crystal & symmetry & case & method & remark & result & experimental value \\
\hline
VNiSi & P3m1 & Ge substituting for Si (next to 4 Ni), 1 in 12 & PET-OMat-S (machine-learned potential) & - & substitution energy 0.45 eV & - \\
WMoSSe3 & P21/m & sheet, 1 layer & rev-vdW-DF2 & doubtful & CBM depth below vacuum 4.11 eV & - \\
Sr$_{2}$Pd$_{6}$BSi & C2/m, no. 12 & O$_{\mathrm{i}}$[0], 30-atom cell & r²SCAN & - & displacement d$_{max}$ of the most displaced host atom 0.538 Å & - \\
Ti$_{4}$N (titanium nitride) & Cmmm, no. 65 & - & r2SCAN+rVV10+SOC & - & calculated band gap E$_{g}$ 0.00 eV & - \\
HfGeO$_{4}$ & I4$_{1}$/amd, no. 141 & - & r²SCAN & - & average volume per atom 11.5 A^3/atom & HfGeO4 (I41/a): volume = 10.34 Å³/atom (diffraction) \\
NaLiRa$_{2}$Ag$_{2}$As$_{4}$ & C222, no. 21 & - & HSE06 & - & DOS within ~0.4 eV of E$_{F}$ 0.080 states/eV per atom; mixing energy relative to LiRaAgAs$_{2}$ and NaRaAgAs$_{2}$ in the I$\bar{4}$m2 structure 0.247 meV/atom & - \\
ordered Ga$_{0.5}$Al$_{0.5}$As & Pm, no. 6 & Va$_{\mathrm{Ga}}$[0] (site 1 of 3), 48-atom cell, from the pure elements & HSE06 & doubtful: it includes the strain energy of another functional's geometry & defect formation enthalpy ΔH$_{f}$ 4.69 eV & - \\
Ba$_{2}$SrSeO$_{6}$ & Fm$\bar{3}$m, no. 225 & As$_{\mathrm{O}}$, 1 in 24 & PBEsol+SOC & - & net μ$_{spin}$ per cell 0.999 μB; highest spin magnetic moment among all atomic sites 0.302 μB; magnitude of the largest atomic orbital magnetic moment 0.198 μB & - \\
In$_{3}$NAsSb & Cm, no. 8 & - & PET-OMAD-S (machine-learned potential) & - & bulk modulus 58 GPa & - \\
CeS2 & P4/nmm & (100) surface, 8.0 Å film & HSE06 & doubtful: this k-mesh is coarse for a metal & CBM depth below vacuum 5.88 eV & - \\
Mg-Y-Ga compound MgY$_{2}$Ga$_{2}$ & P4/mbm, no. 127 & (100) face, 7.3 Å film & r²SCAN & - & surface energy σ 1.44 J/m² & - \\
Fe-Co-Pt-Ni compound FeCo$_{2}$Pt$_{5}$Ni$_{2}$ & P4/mmm, no. 123 & (110) face, 7.6 Å film & HSE06 & doubtful: it includes the strain energy of another functional's geometry & surface energy σ 1.87 J/m² & - \\
Pd-Au-Cu compound Pd$_{4}$Au$_{2}$Cu$_{5}$ & C2/m, no. 12 & - & r2SCAN+SOC & doubtful: it includes the strain energy of another functional's geometry & formation energy per atom -0.11 eV atom⁻¹ & - \\
LiMnF$_{4}$ (lithium manganese fluoride) & P2$_{1}$/c, no. 14 & (110) face, 8.5 Å film & r²SCAN & - & surface energy σ 0.78 J/m² & - \\
CeNbO4 & C2/c & - & PBEsol & - & DOS within ~0.4 eV of E$_{F}$ 1.348 states/eV per atom; spin polarization P close to the Fermi level 71.13 %; highest spin magnetic moment among all atomic sites 0.736 μB & - \\
SnCl$_{2}$ (tin chloride) & C2/m, no. 12 & - & LDA & - & electron effective mass m* 0.38 m_e & - \\
La-Co-Au compound La$_{5}$CoAu$_{2}$ & Pbam, no. 55 & - & r²SCAN & - & DOS within ~0.4 eV of E$_{F}$ 0.982 states/eV per atom & - \\
YAlC (yttrium aluminum carbide) & Cmcm, no. 63 & (110) face, 6.5 Å film & rMS-RPBEl & doubtful: it includes the strain energy of another functional's geometry & surface energy σ 1.80 J/m² & - \\
V$_{4}$InC$_{2}$As & P$\bar{6}$m2, no. 187 & - & PET-OMat-S (machine-learned potential) & - & softest optical mode frequency at q = 0 (negative if unstable) 80.81 cm^-1 & - \\
Pb$_{6}$Se$_{5}$Te & P$\bar{3}$m1, no. 164 & Bi$_{\mathrm{Pb}}$ (site 1 of 3), 1 in 18 & revTPSS & doubtful: it includes the strain energy of another functional's geometry & substitution energy 0.87 eV & - \\
Sc$_{3}$In$_{3}$Ga$_{2}$N$_{8}$ (scandium indium gallium nitride) & Cm, no. 8 & Va$_{\mathrm{Ga}}$[0] (5-fold site), 48-atom cell, from the pure elements & LDA & doubtful: it includes the strain energy of another functional's geometry & defect formation enthalpy ΔH$_{f}$ 4.20 eV & - \\
Ta-V compound Ta$_{8}$V & I4/mmm, no. 139 & (110) face, 13.8 Å film & HSE06 & doubtful: it includes the strain energy of another functional's geometry & surface energy σ 2.54 J/m² & - \\
ZrSnS$_{3}$Se & C2/m, no. 12 & - & HSE06 & - & calculated width of the largest electronic gap close to E$_{F}$ 0.748 eV; calculated ε(lowest unoccupied) − ε(highest occupied) 0.748 eV & - \\
CaFe$_{2}$SiP & I4mm, no. 107 & (100) face, 7.7 Å film & WC & - & DOS within ~0.2 eV of E$_{F}$ 0.808 states/eV per atom; spin polarization P close to the Fermi level -32.21 %; highest spin magnetic moment among all atomic sites 1.750 μB & - \\